First-principles data

CsSe3S3 (P1) | r2SCAN+rVV10 | density 3.50 g/cm³ | energy above competing phases 44 meV/atom | cohesive energy 2.94 eV/atom
chalcopyrite ZnGeAs2 | QSGW with the vertex | band gap by QSGW with the vertex 1.18 eV | least direct gap by QSGW with the vertex 1.18 eV [experiment: band gap 1.15 eV, band gap 1.15 eV (chalcopyrite, 300 K)]
C (Immm), (001) surface | r2SCAN+rVV10 | surface energy 0.13 J/m² [experiment: C (graphite, P63/mmc): mean surface energy 0.11 J/m² (powder)]
LaOsIrB2(111) slab (Fdd2, No. 43) | r2SCAN | surface energy 1.63 J/m²
MgSi16O32 (P2/m) | r2SCAN | formation energy -2.91 eV per atom
Cd14TiSe16 (Pma2, No. 28) | r2SCAN+rVV10 | net magnetic moment 0.00 μB per atom
Mo2P3 (P-6m2, No. 187) | r2SCAN | formation energy -0.61 eV per atom
Sc10C4O7 (P-1, No. 2) | HSE06 | calculated least direct gap 1.42 eV
CoTi2Ta3O12 (Cmmm) | r2SCAN | bulk modulus 213 GPa
Li4BrCl3 (Pm-3m, No. 221) | HSE06 | calculated least direct gap 7.29 eV
CaAl2S4 (I422, No. 97) | r2SCAN | volume 22.0 Å³ per atom
RuTeSe (Pbca) | DD-r2SCANH with spin-orbit coupling | calculated band gap 1.15 eV